Crystal & Space group & System & Functional & V/N [A^3/atom] & measured \\
\hline
Co5IrTa2 & Amm2 & - & HSE06 & 12.2 & - \\
BeBa3N2Se & P4/mmm & - & r2SCAN & 25.7 & - \\
Mn2CdNAs & Cmcm & - & PBEsol & 13.6 & - \\
BSeF & R3m & - & r2SCAN+D3(BJ) & 15.8 & - \\
AlIrMnTa & F-43m & -0.75% uniaxial strain along [111] & LDA & 13.5 & - \\
In3AlP4 & I-42m & - & r2SCAN+D3(BJ)-ATM & 24.0 & - \\
TiHfN2O & I4mm & - & optB88-vdW+U & 16.1 & - \\
Ti2CSn & R-3m & - & r2SCAN+SOC & 15.1 & - \\
TiP-type zirconium monoarsenide & - & at 2.5 GPa & PET-OMAD-S (machine-learned potential) & 19.5 & ZrAs (P63/mmc) at ambient pressure: volume = 20.16 Å³/atom (diffraction) \\
Al3BP3As & Pmm2 & - & MACE-MPA-0 (machine-learned potential) & 18.9 & - \\
ZnBeCaTe3 & P3m1 & - & HSE06 & 30.8 & - \\
zinc-blende ZnSe & F-43m & - & AFQMC & 22.7 & volume = 22.76 Å³/atom (diffraction) \\
ethanedinitrile & Pbca & at 1 GPa & rVV10 & 14.6 & - \\
GaCuRhTi & F-43m & -2.4% biaxial strain in the (111) plane & PET-OMat-S (machine-learned potential) & 13.8 & - \\
K3ClBr2 & P-3m1 & - & r2SCAN & 34.3 & - \\
Sc2Te & I4/mmm & -3% biaxial strain in the (001) plane & PET-OMat-S (machine-learned potential) & 22.1 & - \\
Ir4Pd & I4/m & - & PBEsol & 14.1 & - \\
MoTe2 & P-6m2 & +3% biaxial strain in the (0001) plane & LDA & 28.1 & unstrained MoTe2 (P63/mmc): volume = 24.96 Å³/atom (diffraction) \\
KCrO2 & Cmcm & - & HSE06 & 11.9 & KCrO2 (R-3m): volume = 11.97 Å³/atom (diffraction) \\
gray elemental selenium & - & -3% biaxial strain in the (10-10) plane & r2SCAN+D4 & 27.2 & unstrained Se (P3221): volume = 27.10 Å³/atom (diffraction) \\
ordered GaAs0.75Sb0.25 & P-4m2 & - & r2SCAN & 24.2 & - \\
anti-ReO3 cuprous nitride & - & +2.25% biaxial strain in the (001) plane & PBEsol+U & 13.7 & unstrained Cu3N (Pm-3m): volume = 13.87 Å³/atom (diffraction) \\
BiCdSrF & P4/nmm & - & r2SCAN+D3(BJ)-ATM & 24.2 & - \\
LaMg6Al2 & P4/mmm & - & HSE06 & 23.4 & - \\
GaIr3V2 & P4/mmm & - & MACE-MPA-0 (machine-learned potential) & 14.0 & - \\
NbTiLu2Ge2 & P-4m2 & - & HISS & 20.0 & - \\
SrAg3Ga & I4mm & - & r2SCAN & 22.7 & - \\
YLa3S6 & P3m1 & -1.5% biaxial strain in the (11-20) plane & r2SCAN & 25.7 & - \\
ordered ZnSn0.5Si0.5As2 & I-42m & +1.6% biaxial strain in the (001) plane & HISS & 23.4 & - \\
LaP2O4I & P4/mmm & - & PBEsol & 15.0 & - \\
CoTiSi & P-62m & - & MACE-MPA-0 (machine-learned potential) & 12.9 & - \\
chalcopyrite zinc germanium dinitride & - & -0.5% biaxial strain in the (001) plane & LDA & 11.1 & unstrained ZnGeN2 (Pna21): volume = 11.40 Å³/atom (diffraction) \\